Calculated properties

lithium metagallate (LiGaO2) [Pna2_1] by GGA-PBE → lattice parameter a 5.463 Å, b lattice parameter 6.437 Å, cell length c 5.086 Å, ρ_calc 4.036 g cm⁻³, avg. NN distance rNN 1.901 Å, minimum first-shell distance around Li 1.987 Å [lab value: a = 5.406, b = 6.38, c = 5.013 Å (beta, orthorhombic, Pna2_1 setting, X-ray powder diffraction, on the paper's own axes), density 4.187 g/cm³ (orthorhombic, point group mm2, single crystal)]
InGaAl2S6 [R3] by MACE-MPA-0 (machine-learned potential) → heat of formation -0.73 eV atom⁻¹
zinc metaphosphate (ZnP2O6) [C2/c] by DFT-LDA → cell volume per atom 11.0 Å³ per atom [lab value: volume 11.31 Å³/atom (diffraction)]
Al2NP [P3m1] by PET-OMat-S (machine-learned potential) (remark: without LO-TO splitting) → top zone-centre optical mode 626 cm-1
Co4HfZrSi4 [Cmmm] by MACE-MPA-0 (machine-learned potential) → cell volume per atom 13.5 Å³ per atom
La2 O9 V2 [C2/m] by GGA-PBE → cell volume per atom 13.6 Å³ per atom
gallium monosulfide (GaS) [P-6m2], lattice fixed to that of GaSe by HSE06@PBE → calculated direct band gap 1.583 eV [lab value: unstrained GaS (P63/mmc): smallest direct gap 2.92 eV (modulated reflectance at room temperature)]
Ca1 O3 W1 [Pm-3m] by rSCAN → DOS near EF (about ±0.2 eV) 0.324 states/eV per atom
VTa2NbO8 [Cmmm] by GGA-PBEsol → longest Ta–neighbour distance in the first coordination sphere 2.054 Å
WO3 [Pm-3m], -2% uniaxial strain along [110] by GGA-PBE → energy relative to the unstrained structure 4.092 meV per atom, axial stress under uniaxial loading (tensile positive) -4.708 GPa
P2 Sr1 Zn2 [P-3m1] by GGA-PBEsol → lowest optical phonon frequency at Γ (imaginary shown as negative) 81.18 cm-1
MnFeNi2 [C2/m], -1% uniaxial strain along [100] by GGA-PBE (remark: not the ground state) → lattice parameter a 8.320 Å, b lattice parameter 2.501 Å, cell length c 4.359 Å, ρ_calc 8.468 g cm⁻³, avg. NN distance rNN 2.500 Å, minimum first-shell distance around Mn 2.501 Å
lithium bismuthate (LiBiO3) [R-3c], -2% (0001) biaxial strain by MACE-MPA-0 (machine-learned potential) → cell volume per atom 12.2 Å³ per atom
Ge1 Te1 Zr1 [P4/nmm], [001] axis strained uniaxially by -2.4% by PBE+D3(BJ) → lowest optical phonon frequency at Γ (imaginary shown as negative) 92.21 cm-1
Ge1 O3 Ti1 [Pm-3m] by GGA-PBEsol → νH 0.306, isotropic aggregate VP 8.002 km/s, transverse acoustic velocity vT in polycrystalline form 4.232 km/s, Debye temperature ΘD from the average sound velocity 626.9 K
Se3 Ta2 [P2_1/m] by PET-MAD-S 1.6 (machine-learned potential) → heat of formation -0.87 eV atom⁻¹
Pb2 S1 Te1 [Imma] by DFT-LDA → DOS near EF (about ±0.2 eV) 0.273 states/eV per atom
Mo1 S3 Se1 Sn1 [P3m1], external pressure of 3 GPa by B3LYP → calculated band gap Eg 0.00 eV
Sn3GeO8 [Cmmm], -2% uniaxial strain along [001] by GGA-PBE → lattice parameter a 6.749 Å, b lattice parameter 6.765 Å, cell length c 6.194 Å, ρ_calc 6.539 g cm⁻³, avg. NN distance rNN 1.988 Å, minimum first-shell distance around Sn 2.054 Å
Mg4 S3 Te1 [Pm] by GGA-PBEsol (remark: doubtful) → hole conductivity effective mass (directional harmonic mean) 0.663 m0
C5 Si1 [P3m1], under biaxial strain of +1.5% in the (0001) plane, other dimensions fixed by r²SCAN → hole conductivity effective mass (directional harmonic mean) 0.484 m0, energy relative to the unstrained structure 7.844 meV per atom, mean in-plane stress (negative in compression) 11.50 GPa
C1 F1 Na1 O3 Zn1 [P-6m2], external pressure of 4 GPa by vdW-DF-cx → CBM effective mass 0.43 m0
Hf2ZrTiS2Se6 [Cm], -1.5% biaxial strain in the (100) plane by rev-vdW-DF2 → DOS near EF (about ±0.4 eV) 0.187 states/eV per atom, energy relative to the unstrained structure 4.816 meV per atom, mean in-plane stress (negative in compression) -2.193 GPa
PbGe5C2 [P3m1] by r²SCAN+rVV10 → ρ_calc 6.111 g cm⁻³, avg. NN distance rNN 2.205 Å, lattice parameter a 3.840 Å, cell length c 12.65 Å, mean distance between the lead site and the 4 closest atoms 2.688 Å